Simulation summary

We ran HSE06 on RbNaS (P4/nmm) and found that its theoretical band gap E$_{g}$ is 3.37 eV. When Te substituting for P (site 1 of 2) in CaP (P-62m) (1 in 18) is calculated with SevenNet-l3i5+D3(BJ) (machine-learned potential), the substitutional energy is -0.06 eV. We ran r2SCAN on YSc$_{4}$Pd$_{5}$ (P4/mmm) and found that its ΔE$_{f}$ is -0.92 eV atom⁻¹. When a neutral Na interstitial in Na4UO5 (I4/m) (40-atom cell) is calculated with PBEsol+U, the theoretical width of the largest electronic gap close to E$_{F}$ is 2.435 eV and the theoretical energy gap between occupied and unoccupied states is 0.000 eV. When a neutral P interstitial in In$_{4}$Al$_{2}$NP$_{5}$ (Pm) (pure-element reservoirs, 24-atom supercell) is calculated with LDA (remark: doubtful: it includes the strain energy of another functional's geometry), the ΔE$_{f}$ is 1.80 eV. When a S dopant on an O site (next to 1 Si) in tribarium silicate (I4/mcm) (1 out of 20) is calculated with HSE06, the a-axis length is 7.486 Å, the c lattice constant is 11.19 Å, the mean separation between the doped site and its nearest neighbour (NN) is 2.109 Å and the relative variation of the volume per atom is 4.488 %. When copper antimony disulphide (C2/c) is calculated with SOGGA (remark: doubtful: it includes the strain energy of another functional's geometry), the ΔE$_{f}$ is -0.15 eV atom⁻¹. As measured, CuSbS2 (Pnma) has a formation enthalpy of -127 kJ/mol (at 298 K, by electromotive force measurements). When palladium diselenide (Pa-3) is calculated with MS2, the electronic density of states near the Fermi level (within about 0.4 eV) is 0.568 states/eV per atom. We ran HISS on calcium carbonate-IIIb and found that its theoretical minimum direct band gap is 8.066 eV. When Zn$_{2}$Si (Fm-3m) is calculated with r2SCAN, the a-axis length is 5.841 Å, the volumetric mass density is 5.295 g cm⁻³, the mean nearest-neighbour distance is 2.529 Å and the average distance from Zn to its 4 nearest neighbors is 2.529 Å. When a Te dopant on an I site (site 2 of 2) in a sheet of Bi$_{2}$SSeI$_{2}$ (1 out of 12) is calculated with SevenNet-0 (machine-learned potential), the substitutional energy is 0.78 eV. We ran CAM-B3LYP on a neutral Sb-on-P antisite (site 1 of 3) in GaAlPSb (P3m1) (48-atom cell) and found that its theoretical width of the largest electronic gap close to E$_{F}$ is 2.739 eV and its theoretical energy gap between occupied and unoccupied states is 2.739 eV. We ran PET-OMat-S+D3(BJ) (machine-learned potential) on Hf2PtSe4TeS (Cm) and found that its bulk modulus B$_{0}$ is 36 GPa. When the (100) U$_{2}$Ir$_{2}$Sn surface (P4/mbm) (3.8 Å slab) is calculated with PBEsol, the theoretical band gap E$_{g}$ is 0.00 eV. We ran PBEsol on the (001) indium(II) bromide surface (Pnna) (5.2 Å slab) and found that its valence band maximum below the vacuum level is 6.33 eV. We ran DD-RSH-CAM on KAcCl$_{4}$ (P4/mmm) and found that its theoretical width of the largest electronic gap close to E$_{F}$ is 7.814 eV and its theoretical energy gap between occupied and unoccupied states is 7.814 eV.